DFT results

When InAl5 (space group Pmmm) is calculated with MS-B86bl (remark: doubtful), the density of states within about 0.2 eV of the Fermi level is 0.382 states/eV per atom.
We ran PET-MAD-S 1.6 (machine-learned potential) on HfZrNi4B4 (space group Cmmm) (+1.2% shear strain between [001] and [010]) and found that its energy relative to the unstrained cell is 0.658 meV/atom and its shear stress is 1.808 GPa.
We ran HISS on LaCuS2 (space group P3m1) and found that its volume is 23.2 Å³/atom. When LaCuS2 (P21/c) is measured, the volume is 20.86 Å³/atom (diffraction).
When Mg3S2Se (space group Immm) is calculated with PBEsol, the calculated band gap is 2.23 eV.
We ran HSE06 on In2SSeTe (space group Cm) and found that its calculated smallest direct gap is 1.311 eV.
We ran rVV10 on LaYPtPd (space group F-43m) and found that its volume is 23.8 Å³/atom.
We ran LDA on HfSn2GeO8 (space group Cmm2) and found that its hole mass (harmonic mean over directions) is 1.569 m_e.
When Sn6SiO8 (space group F-43m) (at 5 GPa) is calculated with r2SCAN, the volume is 16.9 Å³/atom. In the lab, Sn6SiO8 (P63mc) at ambient pressure shows a volume of 18.77 Å³/atom (diffraction).